Q: What does DFT-r2SCAN give for B_{Ag} in 2H-metallic silver (1 in 36)?
A: The density of states within about 0.4 eV of the Fermi level is 0.270 states/eV per atom.

Task: estimate the DFT-PBE result for Pb2STe (C2/m).
Answer: theoretical band gap 0.50 eV

Q: What does DFT-PBEsol give for Pb2SnHfO6 (lead tin hafnium oxide) (P4mm)?
A: The formation energy is -2.01 eV/atom.

In experiments on Zr (Im-3m), the volume is 23.72 Å³/atom (diffraction).
Q: What does DFT-PBEsol give for fcc zirconium?
A: The volume is 22.3 Å³/atom.

As measured, Cd0.75Hg0.25Te (alloy, F-43m) has an optical gap of 1.03 eV (film, electrodeposited, annealed at 300 C, optical absorption).
Task: estimate the PBE0 result for Cd3HgTe4 (cadmium mercury telluride) (P-43m).
Answer: theoretical band gap 1.64 eV

Task: estimate the DFT-PBEsol result for SrCaTi2O6 (strontium calcium titanium oxide) (I-42m).
Answer: volume 11.4 Å³/atom

Task: estimate the HSE06@PBE result for Al3Sb2As (P3m1).
Answer: theoretical band gap 0.94 eV

When the (110) surface of ZnTe (F-43m) is measured, the ionisation energy is 5.76 eV ((110) face).
Task: estimate the DFT-PBE result for a (110) slab of zinc telluride (ZnTe) (10.9 Å film).
Answer: ionization energy 5.19 eV

Task: estimate the WC result for In2Ga3P2Sb3 (Imm2) (remark: doubtful: it includes the strain energy of another functional's geometry).
Answer: energy of mixing from In5P2Sb3 and Ga5P2Sb3 in the Imm2 structure -6.343 meV/atom

Q: What does DFT-PBEsol give for Al4AsP3 (P-43m)?
A: The hole mass (harmonic mean over directions) is 0.324 m_e, the shear modulus (Hill average) is 44.17 GPa, the Young's modulus (Hill average) is 112.6 GPa, the highest zone-centre vibration of the computed cell is 423.1 cm⁻¹, the energy of mixing from AlP and AlAs in the F-43m structure is 5.261 meV/atom and the Poisson's ratio (Hill average) is 0.274.

Q: What does DFT-PBEsol give for a (100) slab of Fe-Pt-Pd-Ni compound FePtPd2Ni2 (C2) (6.5 Å film)?
A: The net magnetic moment is 0.92 μB/atom.

Task: estimate the PBE+D3(BJ) result for a 2D sheet of NbSSe (P63mc) (3 layers).
Answer: cleavage energy 0.57 J/m2

Task: estimate the DFT-r2SCAN result for Sc3InN4 (scandium indium nitride) (Pmmm).
Answer: lattice constant a 3.224 Å, lattice constant b 4.557 Å and lattice constant c 6.417 Å

Task: estimate the PET-MAD-S 1.6 (machine-learned potential) result for a (10-10) slab of Pt-Cu-Al compound Pt2CuAl6 (P-3m1) (3.6 Å film).
Answer: surface energy 1.62 J/m2

Task: estimate the DFT-PBE result for InBN2 (P3m1).
Answer: hole mass (harmonic mean over directions) 0.346 m_e and highest zone-centre vibration of the computed cell 1122 cm⁻¹

Task: estimate the r2SCAN+D3(BJ) result for F_{O} (site 5 of 5) in Ba2TiSnO6 (barium titanium tin oxide) (Pmm2) (1 in 24) (remark: doubtful: it includes the strain energy of another functional's geometry).
Answer: substitution energy -0.30 eV

Task: estimate the DFT (LDA) result for a (110) slab of Sc-Pt-Zn compound Sc2PtZn (Fm-3m) (4.6 Å film) (remark: doubtful: it includes the strain energy of another functional's geometry).
Answer: surface energy 1.41 J/m2

Task: estimate the optB88-vdW result for a (110) slab of Al-Mn-Cu compound Al2MnCu (P4/mmm) (8.0 Å film) (remark: doubtful: it includes the strain energy of another functional's geometry).
Answer: surface energy 1.71 J/m2

Q: What does LAK give for the (11-20) surface of GaAl2AsSb2 (P3m1) (6.4 Å film)?
A: The ionization energy is 5.14 eV.

When Li2CO3 (C2/c) is measured, the volume is 9.74 Å³/atom (diffraction).
Q: What does DFT-PBEsol give for monoclinic dilithium carbonate?
A: The volume is 9.7 Å³/atom.

When ZnSe (P63mc) is measured, the volume is 22.39 Å³/atom (diffraction).
Task: estimate the DFT-PBEsol result for wurtzite ZnSe (P63mc).
Answer: volume 22.3 Å³/atom

Task: estimate the MACE-MPA-0 (machine-learned potential) result for Ti2FeCoO6 (titanium iron cobalt oxide) (R3).
Answer: volume 10.9 Å³/atom

Q: What does EAM (force field) give for Fe2CoNi2 (I4/mmm)?
A: The elastic constant C44 is 107.0 GPa, the Poisson's ratio (Hill average) is 0.334, the longitudinal speed of sound in a polycrystal is 5.134 km/s, the transverse speed of sound in a polycrystal is 2.564 km/s and the elastic Debye temperature is 382.3 K.

In the lab, Co (Fm-3m) shows a mean surface energy of 2.282 J/m² (high temperature, near melting point).
Task: estimate the MEAM (force field) result for a (110) slab of face-centered cubic cobalt metal (13.7 Å film).
Answer: surface energy 2.25 J/m2